First-principles data

- MgZnSe2 (space group Cm, no. 8), neutral V_{Mg} center (site 2 of 4), 32-atom cell: GGA-PBEsol (remark: doubtful: the moment doesn't fit the electron count, so bands are partly filled on this k-mesh) net spin moment of the cell 1.381 μB, largest spin moment on one atom 0.194 μB
- CsMgI3 (space group P63/mmc), (10-10) surface, 21.1 Å film: GGA-PBEsol ionization energy 5.28 eV
- Ba8AuIn2(0 0 1) surface (space group C2/m, no. 12), 22.7 Å film: r²SCAN density of states within about 0.2 eV of the Fermi level 1.005 states/eV per atom
- tetragonal Sr2NiWO6, Zn_{Ni} center, 1 in 4: GGA-PBEsol calculated widest gap near the Fermi level 0.780 eV, calculated gap between filled and empty levels 0.780 eV; vs experimental value: Sr2NiWO6 (I4/m): optical gap 3.17 eV (from a Tauc plot for direct transitions, at room temperature, by diffuse reflectance, on a powder)